Computed values

* Co2AlSi (#225), biaxially strained by -0.8% in the (110) plane: DFT-PBEsol density of states within about 0.2 eV of the Fermi level 0.376 states/eV per atom, mean Fermi velocity 4.734 10⁵ m/s, spin polarisation near the Fermi level 32.28 %, largest spin moment on one atom 0.589 μB, energy relative to the unstrained cell 1.898 meV/atom, mean in-plane stress, positive in tension -3.549 GPa
* Y3CuZn2Al3 (#189): MS0 density of states within about 0.2 eV of the Fermi level 0.478 states/eV per atom
* Sc2AgAl (Cmcm): r2SCAN+D3(BJ)-ATM density of states within about 0.2 eV of the Fermi level 0.627 states/eV per atom
* Hf3In (Pm-3n): LAK density of states within about 0.2 eV of the Fermi level 0.795 states/eV per atom
* NiCu3Ag2 (#164): DFT-PBEsol density of states within about 0.2 eV of the Fermi level 0.469 states/eV per atom, shear modulus (Hill average) 52.38 GPa, Young's modulus (Hill average) 141.1 GPa, elastic constant C11 242.2 GPa, elastic constant C12 119.0 GPa, elastic constant C13 101.5 GPa
* La2NiAg (#160): mBEEF density of states within about 0.2 eV of the Fermi level 0.827 states/eV per atom, mean Fermi velocity 2.935 10⁵ m/s
* MoIr5Al4 (#123): DFT (r2SCAN) density of states within about 0.2 eV of the Fermi level 0.262 states/eV per atom
* NbO-type WN: mBEEF density of states within about 0.2 eV of the Fermi level 0.259 states/eV per atom
* CuZn3Te4 (#215), biaxially strained by -2% in the (110) plane: DFT (r2SCAN) density of states within about 0.2 eV of the Fermi level 0.476 states/eV per atom, energy relative to the unstrained cell 5.878 meV/atom, mean in-plane stress, positive in tension -1.762 GPa
* La2Ge2Se (#166), +0.75% shear deformation between [0001] and [11-20]: HSE12 density of states within about 0.2 eV of the Fermi level 0.242 states/eV per atom, energy relative to the unstrained cell 0.216 meV/atom, shear stress 0.355 GPa
* PdSi2 (#225), lattice parameters set to PdAl2 values: MVS density of states within about 0.2 eV of the Fermi level 0.293 states/eV per atom, mean Fermi velocity 8.410 10⁵ m/s
* MnAgZnIn (#99), -0.75% uniaxial strain parallel to [110]: DFT-PBEsol (remark: doubtful: it relaxed to a cell whose proportions differ from the given one's by over 8%) density of states within about 0.2 eV of the Fermi level 0.526 states/eV per atom, mean Fermi velocity 4.028 10⁵ m/s, spin polarisation near the Fermi level -12.69 %, largest spin moment on one atom 2.952 μB, energy relative to the unstrained cell 0.244 meV/atom, uniaxial stress, positive in tension -0.558 GPa
* HfNiP (#187), biaxially strained by -1.2% in the (0001) plane: r2SCAN+SOC density of states within about 0.2 eV of the Fermi level 0.499 states/eV per atom, mean Fermi velocity 4.535 10⁵ m/s, energy relative to the unstrained cell 5.506 meV/atom, mean in-plane stress, positive in tension -5.390 GPa
* Ti2C (R-3m): DFT-PBEsol density of states within about 0.2 eV of the Fermi level 0.635 states/eV per atom, mean Fermi velocity 2.952 10⁵ m/s, Drude plasma energy (mean over directions) 3.653 eV, Drude plasma energy (in the basal plane) 3.960 eV, Drude plasma energy (along c) 2.945 eV, resistivity times mean free path, ρλ (mean over directions) 12.61 10⁻¹⁶ Ω m²
* PdRh2 (#71): DFT-PBEsol density of states within about 0.2 eV of the Fermi level 1.733 states/eV per atom, mean Fermi velocity 3.238 10⁵ m/s, shear modulus (Hill average) 123.7 GPa, Young's modulus (Hill average) 320.8 GPa, Drude plasma energy (mean over directions) 6.880 eV, resistivity times mean free path, ρλ (mean over directions) 4.362 10⁻¹⁶ Ω m²
* Ti2NbSi3 (#187), lattice parameters set to Ti2NbAl3 values: DFT-PBEsol density of states within about 0.2 eV of the Fermi level 0.489 states/eV per atom, Drude plasma energy (mean over directions) 5.349 eV, Drude plasma energy (in the basal plane) 6.255 eV, Drude plasma energy (along c) 2.756 eV, resistivity times mean free path, ρλ (mean over directions) 11.69 10⁻¹⁶ Ω m², resistivity times mean free path, ρλ (in the basal plane) 8.622 10⁻¹⁶ Ω m²
* MnFe2Co3 (#123), under biaxial strain of +2.4% in the (110) plane, other dimensions fixed: TM density of states within about 0.2 eV of the Fermi level 0.245 states/eV per atom, spin polarisation near the Fermi level 49.27 %, largest spin moment on one atom 3.304 μB
* ZrVBi (#139), lattice parameters set to ZrVSb values: DFT-PBEsol density of states within about 0.2 eV of the Fermi level 0.616 states/eV per atom
* MgTaGe (#129): DFT-PBEsol density of states within about 0.2 eV of the Fermi level 0.377 states/eV per atom, Drude plasma energy (mean over directions) 3.986 eV, Drude plasma energy (in the basal plane) 4.758 eV, Drude plasma energy (along c) 1.543 eV, resistivity times mean free path, ρλ (mean over directions) 19.05 10⁻¹⁶ Ω m², resistivity times mean free path, ρλ (in the basal plane) 13.75 10⁻¹⁶ Ω m²
* V3N2 (#167): DFT (r2SCAN) density of states within about 0.2 eV of the Fermi level 0.690 states/eV per atom
* rhombohedral Ni3C, under biaxial strain of +2% in the (10-10) plane, other dimensions fixed: DFT-PBEsol density of states within about 0.2 eV of the Fermi level 0.670 states/eV per atom, energy relative to the unstrained cell 10.90 meV/atom, mean in-plane stress, positive in tension 8.741 GPa
* 211 MAX phase Ta2AlC: hybrid DFT (HSE06) density of states within about 0.2 eV of the Fermi level 0.281 states/eV per atom
* Pt2Si3 (P63/mmc): rev-vdW-DF2 density of states within about 0.2 eV of the Fermi level 0.312 states/eV per atom
* rocksalt ZrN (#225), biaxially strained by +3% in the (111) plane: r2SCAN+D3(BJ) density of states within about 0.2 eV of the Fermi level 0.319 states/eV per atom, mean Fermi velocity 10.24 10⁵ m/s, Drude plasma energy (mean over directions) 8.583 eV, Drude plasma energy (in the basal plane) 8.526 eV, Drude plasma energy (along c) 8.695 eV, resistivity times mean free path, ρλ (mean over directions) 7.061 10⁻¹⁶ Ω m² [expt.: ZrN (Fm-3m): plasma energy = 8.08 eV (film, Drude-Lorentz fit to a published dielectric function)]